D022 VNi₃, under 4.5 GPa by PBEsol => cell volume per atom 10.6 A^3/atom; vs lab value: VNi3 (I4/mmm) at ambient pressure: volume = 11.31 Å³/atom (diffraction)
ZrMoP [P-62m], +0.8% biaxial strain in the (0001) plane by optB88-vdW => density of states at the Fermi level 0.416 states/eV per atom